[SevenNet-l3i5 (machine-learned potential)] ScHfN (No. 187): average volume per atom = 16.1 Å³/atom
[LDA] Mn3HgTe4 (No. 160) (remark: not the ground state): magnetization M = 1.87 μB per atom
[rVV10] 2H-vanadium ditelluride (No. 194): average volume per atom = 26.6 Å³/atom [observed: VTe2 (C2/m): volume = 24.47 Å³/atom (diffraction)]
[PBEsol] ordered TiSi0.5Ge0.5O4 (No. 119): ε(0) = 30.2
[GFN1-xTB (tight binding)] cubic boron phosphide, +2% uniaxial strain along [110]: average volume per atom = 12.1 Å³/atom [observed: unstrained BP (F-43m): volume = 11.68 Å³/atom (diffraction)]
[PBEsol] RbGaTe2 (No. 140): average volume per atom = 33.0 Å³/atom
[SevenNet-l3i5 (machine-learned potential)] SrCuF4 (I4/mcm): average volume per atom = 14.7 Å³/atom [observed: volume = 14.16 Å³/atom (diffraction)]
[vdW-DF2] LiAgGa2S4 (No. 121): isotropic shear modulus μ (Hill approximation) = 20.78 GPa, Hill-averaged Young's modulus = 54.32 GPa, C11 = 65.44 GPa, C12 = 43.74 GPa, C13 = 34.69 GPa, C33 = 65.36 GPa